DFT results

SevenNet-0 (machine-learned potential) run on Ti₄NbCo₅ (P4/mmm) finished: G_H = 18.12 GPa, E_VRH = 52.43 GPa, C11 = 174.2 GPa, C12 = 159.5 GPa, C13 = 159.4 GPa, C33 = 183.8 GPa
DFT (PBEsol) run on In₃Al₂P₂Sb₃ (R3m), under biaxial strain of +3% in the (0001) plane finished: strain energy = 17.11 meV atom⁻¹, mean in-plane stress (negative in compression) = 3.065 GPa
vdW-DF2 run on NiAs-type BaO (remark: without LO-TO splitting) finished: highest Γ-point phonon frequency = 406 cm⁻¹; vs expt.: BaO (Fm-3m): highest zone-centre phonon = 146 cm⁻¹ (infrared TO mode)
HISS run on SrMgAl₄ (P6/mmm), -2% strain applied along the [112̄0] axis finished: calculated bandgap = 0.00 eV
r2SCAN+rVV10 run on Ba₂Cu₃AgO₄ (C2/m) finished: calculated bandgap = 1.87 eV
DFT (PBEsol) run on BaSi6N8O (Imm2), at 6 GPa (remark: without LO-TO splitting) finished: highest Γ-point phonon frequency = 1150 cm⁻¹
HISS run on IrAgCu₂ (P4/mmm), under 5 GPa pressure finished: DOS within ~0.2 eV of E_F = 0.542 states/eV per atom, average Fermi velocity = 5.508 10⁵ m/s
optB88-vdW run on Ca₂IrNi (R3m) finished: DOS within ~0.2 eV of E_F = 1.078 states/eV per atom, average Fermi velocity = 2.216 10⁵ m/s, largest atomic spin magnetic moment = 0.000 μB